Compound; Symmetry; System; Method; Remark; Result; measured
(112̄0)-oriented ordered ZnS₀.₇₅Te₀.₂₅ surface; No. 156; d_slab = 9.8 Å; DFT (r2SCAN); -; calculated E_g 2.2 eV; -
WSnS₄; No. 74; -; r2SCAN+D3(BJ); -; V/N 22 Å^3/atom; -
SiSn; F-43m; (110) surface, 8.6 Å film, hydrogen-capped; HSE06@PBE; -; E_vac − E_VBM 4.9 eV; -
(010)-oriented FeNiB surface; No. 46; d_slab = 10.0 Å; DFT (r2SCAN); -; "electronic DOS in a window of about ±0.2 eV centered on the Fermi energy 0.460 states/eV per atom; spin polarization ratio near the Fermi energy -52.23 %; maximum spin magnetic moment on a single atom 2.766 μ_B"; -
MgZnSe2; R3m; -; MACE-MPA-0 (machine-learned potential); -; incompressibility 51 GPa; -
(112̄0)-oriented Nb₂CN surface; No. 166; d_slab = 6.3 Å; DFT-PBE; -; electronic DOS in a window of about ±0.2 eV centered on the Fermi energy 0.559 states/eV per atom; -
ordered GeS₀.₅Se₁.₅; No. 5; P_{Se} (site 1 of 2), doped at 1 in 18, biaxially strained by +2% in the (100) plane (tetragonal {001}); RPBE; -; "total magnetization of the cell 1 μ_B; maximum spin magnetic moment on a single atom 0.767 μ_B"; -
BiSbSeTe₂; No. 6; 2D slab, 2-layer; r2SCAN+D3(BJ); doubtful; E_vac − E_VBM 5.6 eV; -
ThCr2Si2-type LaCo₂P₂; No. 139; -; DFT-PBEsol; -; "unit-cell parameter a 3.671 Å; length of lattice vector c 11.40 Å"; a = 3.814, c = 11.041 Å (tetragonal layered ThCr2Si2-type, powder, diffraction)
Ti5MoN6; C2/m; (100) surface, 13.4 Å film; PET-OMat-S (machine-learned potential); -; surface energy per unit area 2.4 J m⁻²; -
ordered InSb₀.₂₅As₀.₇₅; No. 215; -; DFT-PBEsol; -; alloy formation enthalpy from the F4̄3m parent compounds InAs and InSb 17.14 meV atom⁻¹; -
Bi₂Sb₂SSe₅; No. 12; -; PET-MAD-S 1.6+D3(BJ) (machine-learned potential); -; "Voigt–Reuss–Hill shear modulus 21.41 GPa; VRH Young's modulus 54.00 GPa; highest phonon frequency at q = 0 for the cell used in the calculation 202.8 1/cm; polycrystalline Poisson's ratio ν (Hill average) 0.261"; -
wurtzite BAs; P63mc; Se substituting for As, under -2% of biaxial strain in the (0001) plane, 1 in 18; DFT-PBE; -; "unit-cell parameter a 3.321 Å; length of lattice vector c 5.613 Å; average nearest-neighbor distance at the 4-coordinate dopant site 2.106 Å; ΔV/V (per-atom volumes) -0.184 %"; -
CdZnSeTe; R3m; Cu substituting for Cd, 1 in 7; revPBE; doubtful: it includes the strain energy of another functional's geometry; energy of substitution 1.8 eV; -
niobium pyrophosphate; No. 205; -; DFT (LDA); doubtful: it includes the strain energy of another functional's geometry; formation enthalpy -2.5 eV atom⁻¹; -
(112̄0)-oriented wurtzite magnesium oxide surface; No. 186; d_slab = 9.9 Å; DFT (r2SCAN); -; CBM depth below vacuum 2.1 eV; MgO (rocksalt, Fm-3m): electron affinity 0.85 eV (300 K)